Within DFT-LDA, VNbC2 (space group R-3m) is found to have an electronic density of states near the Fermi level (within about 0.2 eV) of 0.429 states/eV per atom and an average Fermi velocity of 4.914 10⁵ m/s.
tetragonal FeLiF4 (space group I-4) was studied in HSE06 hybrid DFT, where its E_form equals -2.74 eV/atom.
Within r2SCAN meta-GGA, Ti4C (space group I41/amd) is found to have an E_form of -0.33 eV/atom.
Within HSE06 hybrid DFT, trigonal ordered WNbS0.5Se3.5 (space group P3m1) is found to have an electronic density of states near the Fermi level (within about 0.4 eV) of 0.334 states/eV per atom.
cubic MgBa2SeO6 (space group Fm-3m) was studied in DFT (PBEsol), where its E_form equals -2.15 eV/atom.
Within r²SCAN+SOC, vacancy-ordered double perovskite WRb2Cl6 is found to have a V/N of 27.7 Å3/atom. Experimentally, WRb2Cl6 (Fm-3m) has a volume of 27.42 Å³/atom (293 K, diffraction).
Within r2SCAN meta-GGA, monoclinic Ga2AlLa3Ca3Si3 (space group C2) is found to have a unit cell dimension a of 9.395 Å, a unit-cell parameter b of 11.22 Å, a c-axis lattice parameter of 6.143 Å, a theoretical density of 4.143 g/cm³, an average distance from each atom to its closest neighbor of 2.861 Å and an angle β between the conventional lattice vectors a and c of 102.8 degrees.
Within SG4, orthorhombic ZnLi2Br2Cl2 (space group Cmm2) is found to have an E_form of -1.37 eV/atom.